crystal, symmetry, case, method, remark, highest phonon wavenumber at q = 0 (without LO–TO splitting) [cm⁻¹], lab value
D022 TiAl3, -, (001) plane strained biaxially by +1.5%, SevenNet-l3i5 (machine-learned potential), without LO-TO splitting, 301, -
HfNbC2, I41/amd, -, PET-OMAD-S (machine-learned potential), without LO-TO splitting, 610, -
KInSe2, "I4/mcm, tetragonal", using the TlInSe2 cell parameters, PBEsol, without LO-TO splitting, 232, -
antifluorite Li2O, -, shear strain of +1.5% between the [001] and [110] directions, rigid-ion Morse (force field), without LO-TO splitting, 573, "unstrained Li2O (antifluorite, Fm-3m): highest zone-centre phonon 520 cm⁻¹ (powder, Raman spectroscopy)"
W2RhAl5, P4/mmm, -, PET-MAD-S 1.6 (machine-learned potential), without LO-TO splitting, 371, -
fluorite-type AuGa2, -, -, PBE, without LO-TO splitting, 134, -
rock-salt NaF, -, -, PBE, without LO-TO splitting, 228, highest zone-centre phonon 250.5 cm⁻¹
α-ThSi2-type LaSi2, -, -, PET-OMAD-S (machine-learned potential), without LO-TO splitting, 419, -
CuS, "P63/mmc, hexagonal", -, LDA, without LO-TO splitting, 292, "CuS (hexagonal, P63/mmc): highest zone-centre phonon 474 cm⁻¹ (film, Raman spectroscopy)"
zincite (ZnO), -, at 4 GPa, PBEsol, without LO-TO splitting, 554, "ZnO (P63mc) at ambient pressure: highest zone-centre phonon 551.7 cm⁻¹ (single crystal, 10 K, inelastic neutron scattering)"
CaAl2Si2-type BaMg2As2, "P-3m1, trigonal", -, PBEsol, without LO-TO splitting, 265, -
zinc-blende CdTe, F-43m, -, LAK, without LO-TO splitting, 130, highest zone-centre phonon 141 cm⁻¹ (Raman scattering)
WMoGe, "P3m1, trigonal", -, r²SCAN, without LO-TO splitting, 236, -
TaWGe, "P3m1, trigonal", -, PET-MAD-S 1.6 (machine-learned potential), without LO-TO splitting, 248, -
C54 TiSi2, "Fddd, orthorhombic", at 12 GPa, PBEsol, without LO-TO splitting, 489, -
ZrTaGe2, "R-3m, rhombohedral", -, r²SCAN, without LO-TO splitting, 248, -